First-principles data

Ba8V7O22 [C2/m] was studied in r²SCAN+U+rVV10, where its volume equals 14.8 Å³/atom. In the lab, Ba8V7O22 (R-3m) shows a volume of 14.90 Å³/atom (diffraction).
Within HSEsol, AgCuHgSiSe4 [I-4] is found to have a volume of 23.4 Å³/atom.
Ba4Rh [Cmmm] was studied in r²SCAN+rVV10, where its volume equals 50.6 Å³/atom.
Li5RhZn2 intermetallic [#55] was studied in r²SCAN, where its volume equals 14.7 Å³/atom.
Within r²SCAN+rVV10, Ca6Al2O (calcium aluminum oxide) [#12] is found to have a volume of 26.4 Å³/atom.
stannite CuZn2GaSe4 [#121] was studied in r²SCAN, where its volume equals 22.3 Å³/atom.
Within r²SCANh, CaZn15Nb8N24 [P1] is found to have a volume of 12.7 Å³/atom.
Within r²SCAN, FeBi2 intermetallic [#140] is found to have a volume of 23.8 Å³/atom.